{"compound": "PbCd₂Sn₂S₅", "space_group": "I4/mmm, tetragonal", "method": "PBE", "mean atomic volume [Å³ per atom]": 23.9}
{"compound": "AlGa2B3N3As3", "space_group": "P-62m", "method": "r²SCAN+rVV10", "mean atomic volume [Å³ per atom]": 16.0}
{"compound": "aluminium antimonide", "method": "PBE", "mean atomic volume [Å³ per atom]": 30.3, "experiment": "volume = 28.86 Å³/atom (diffraction)"}
{"compound": "thallium vanadium sulfide", "space_group": "I-43m, cubic", "method": "PBEsol", "mean atomic volume [Å³ per atom]": 25.6, "experiment": "volume = 26.41 Å³/atom (diffraction)"}
{"compound": "Y₂Ga₂AlInN₆", "space_group": "P1, triclinic", "method": "MACE-MPA-0+D3(BJ) (machine-learned potential)", "mean atomic volume [Å³ per atom]": 13.7}
{"compound": "PdNiInSb", "space_group": "Pmn2₁, orthorhombic", "method": "PBEsol", "mean atomic volume [Å³ per atom]": 17.8}
{"compound": "AlGaF6", "space_group": "R-3", "method": "PBE", "mean atomic volume [Å³ per atom]": 12.0}
{"compound": "W₂CrMoO₁₂", "space_group": "Amm2, orthorhombic", "method": "LDA+U", "mean atomic volume [Å³ per atom]": 13.1}
{"compound": "SrCaSn₂O₆", "space_group": "Fm-3m, cubic", "method": "revPBE", "mean atomic volume [Å³ per atom]": 13.8}
{"compound": "NbVO₅", "space_group": "Cm, monoclinic", "method": "r2SCAN", "mean atomic volume [Å³ per atom]": 13.1}
{"compound": "RuNi₃", "space_group": "Pmmn, orthorhombic", "method": "PBEsol", "mean atomic volume [Å³ per atom]": 11.1}
{"compound": "HfGeZr2O8", "space_group": "P-42m", "method": "PBE", "mean atomic volume [Å³ per atom]": 11.0}